YbNiAl2 (Cmcm): theory against experiment

Volume. Calculations give 17.58 Å³/atom with DFT-r2SCAN. Experiment gives 17.04 Å³/atom (293 K, diffraction).